formula, symmetry, system, theory, remark, result, measured
Zn3Se2O, "Cmc21, orthorhombic", -, DFT (PBEsol), -, volume 18.1 Å³ per atom, -
Cs4Ag2CuAuTe4, "Imm2, orthorhombic", -, HSE12s, -, hole mass (harmonic mean over directions) 0.198 m_e; energy of mixing from Cs2AgAuTe2 and Cs2AgCuTe2 in the P-6m2 structure -2.730 meV/atom, -
MnSnF6, "Fm-3m, cubic", -, PET-OMat-S (machine-learned potential), not the ground state; without LO-TO splitting, highest zone-center phonon frequency 581 cm⁻¹, -
PbMn2O6, "P-31m, trigonal", -, DFT (PBEsol), not the ground state; without LO-TO splitting, highest zone-center phonon frequency 627 cm⁻¹, -
NaIn2GaI4, "P2/m, monoclinic", -0.75% [001] uniaxial strain, mBJ, -, calculated band gap 1.81 eV, -
K5PS, "P4/mmm, tetragonal", -, DFT (PBEsol), -, bulk modulus 19 GPa, -
La3HF2Cl6, "Cm, monoclinic", -, vdW-DF2, -, formation energy -2.92 eV per atom, -
BaRuFeSe6, "P312, trigonal", -, DFT-LDA, -, volume 24.3 Å³ per atom, -
indium antimonide, "I41/amd, tetragonal", -, SOGGA, doubtful, mean Fermi velocity 11.43 10⁵ m/s, -
Rb3RhF6, "R-3, rhombohedral", -, PET-MAD-S 1.6 (machine-learned potential), -, elastic constant C11 55.76 GPa; elastic constant C12 38.13 GPa; elastic constant C13 26.90 GPa; elastic constant C33 44.88 GPa; elastic constant C44 5.50 GPa; highest zone-centre vibration of the computed cell 520.9 cm⁻¹, -
K3NbS4, "I-43m, cubic", at the lattice parameters of Tl3NbS4, DFT (PBEsol), without LO-TO splitting, highest zone-center phonon frequency 415 cm⁻¹, -
ScMnPb, "P63/mmc, hexagonal", -, r2SCAN meta-GGA, -, volume 20.7 Å³ per atom, -
Ba2BiNbO6, "C2/m, monoclinic", "uniaxial [001] strain of +1.6%, laterally clamped", HSE06 hybrid DFT, -, calculated band gap 3.08 eV, "Ba2BiNbO6 (double perovskite, R-3): band gap 2.8 eV (film, 300 K, UV-vis-NIR absorption)"
barium metatantalate, "P-31m, trigonal", -, DFT (PBEsol), -, static dielectric constant 16.6, "BaTa2O6 (phase not stated): static permittivity 22 (film, sputtered)"
Mo3Sn, "Pm-3n, cubic", at the lattice parameters of Mo3Al, DFT-LDA, -, density of states within about 0.2 eV of the Fermi level 0.540 states/eV per atom, -
Ga2AlP2Sb, "Imm2, orthorhombic", -, BEEF-vdW, doubtful, hole mass (harmonic mean over directions) 0.168 m_e, -
MoSn2S6, "R-3, rhombohedral", -, optB88-vdW, doubtful: it includes the strain energy of another functional's geometry, formation energy -0.58 eV per atom, -
antifluorite dimagnesium carbide, -, -, PET-OMat-S (machine-learned potential), -, volume 13.6 Å³ per atom, -
TiAs2O6ClF, P3, -, evGW0@PBEsol, -, calculated band gap 6.64 eV, -
SrTi2N3, "Immm, orthorhombic", -, DFT-LDA, doubtful: it includes the strain energy of another functional's geometry, formation energy -1.79 eV per atom, -
PbTe, P63/mmc, -0.8% uniaxial strain along [11-20], SevenNet-l3i5 (machine-learned potential), without LO-TO splitting, highest zone-center phonon frequency 97 cm⁻¹, "unstrained PbTe (Fm-3m): highest zone-centre phonon 31.69 cm⁻¹ (300 K, zone-centre TO phonon)"
tin dioxide, "Pbca, orthorhombic", -, N12, doubtful: it includes the strain energy of another functional's geometry, formation energy -1.59 eV per atom, "SnO2 (tetragonal, P42/mnm): formation enthalpy -577.6 kJ/mol (298.15 K)"
NiAs-type PtSn, "P63/mmc, hexagonal", +1.5% (0001) biaxial strain, SG4, -, volume 20.4 Å³ per atom, unstrained PtSn (P63/mmc): volume 19.91 Å³/atom (diffraction)
K2MgH3F, "Immm, orthorhombic", +2% (001) biaxial strain, r²SCAN+D3(BJ), -, "energy relative to the unstrained cell 2.767 meV/atom; mean in-plane stress, positive in tension 1.406 GPa", -
BaCF, "C2/m, monoclinic", -, r2SCAN meta-GGA, -, shortest distance from Ba to its first shell of neighbours 2.652 Å; longest distance from Ba to its first shell of neighbours 2.977 Å, -
Y3CuSi2Al3, "P-62m, hexagonal", -, BLYP, -, density of states within about 0.2 eV of the Fermi level 0.499 states/eV per atom, -
MgAlIn2, I-4m2, -, r2SCAN meta-GGA, -, lattice constant a 4.368 Å; lattice constant c 9.225 Å; density 5.301 g/cm³; mean distance to the nearest neighbour 3.089 Å; shortest distance from Mg to its first shell of neighbours 3.089 Å; longest distance from Mg to its first shell of neighbours 3.176 Å, -
AlIn3N4, "P-43m, cubic", at the lattice parameters of ScIn3N4, r2SCAN meta-GGA, without LO-TO splitting, highest zone-center phonon frequency 578 cm⁻¹, -
Rb2AgNbO4, "I-42m, tetragonal", at the lattice parameters of Rb2KNbO4, HSE06 hybrid DFT, -, calculated smallest direct gap 3.552 eV, -
niobium pentoxide, "C2/m, monoclinic", +3% [001] uniaxial strain, HSE12s, -, calculated smallest direct gap 4.428 eV, "unstrained Nb2O5 (orthorhombic T-phase, Pbam): band gap 3.42 eV (powder, UV-vis spectroscopy)"
InAl2Sn, Fm-3m, on the lattice of InGa2Sn, AM05, doubtful, density of states within about 0.2 eV of the Fermi level 0.454 states/eV per atom; mean Fermi velocity 11.91 10⁵ m/s, -
In3Ga3P4As2, "P3m1, trigonal", -, optB88-vdW, doubtful: it includes the strain energy of another functional's geometry, formation energy -0.25 eV per atom, -